3R-AgInO2, Au-for-In substitution (Au_In), 1 in 7 by DFT-HSE06 → calculated largest gap near EF 1.424 eV, calculated E_LUMO − E_HOMO 1.424 eV, net magnetic moment of the simulation cell (spin only) 2 μB, largest local spin magnetic moment μ_spin 0.880 μB; vs expt.: undoped AgInO2 (R-3m): optical gap = 1.9 eV (optical onset)
Zr3Pd3PtAs4 (Cm) by DFT-PBEsol → hole effective mass (harmonic mean over directions) 0.439 m₀, ΔH_mix relative to Zr3Pt4As4 (I-42m) and Zr3Pd4As4 (I-42m) 0.090 meV/atom
Ag2GaGeSr (I4mm), (100) slab, 9.0 Å film by OFR2 → DOS near EF (about ±0.2 eV) 0.371 states/eV per atom
InGaAl4P2Sb4 (Cm) by DFT-r2SCAN → bulk elastic modulus 61 GPa